Calculated properties

## Z-phase TaCrN (P4/nmm, no. 129)
LAK results
average volume per atom: 11.4 Å³ per atom

## NiAs-type NbS (P63/mmc)
r²SCAN+rVV10 results
average volume per atom: 15.7 Å³ per atom
experiment: volume = 15.42 Å³/atom (diffraction)

## monoclinic Ca$_{2}$RhZnO$_{6}$ (C2/m, no. 12)
GGA-PBEsol results
average volume per atom: 11.4 Å³ per atom

## hexagonal Pd$_{2}$Al$_{3}$ (P6$_{3}$/mmc, no. 194)
PET-OMAD-S (machine-learned potential) results
average volume per atom: 16.8 Å³ per atom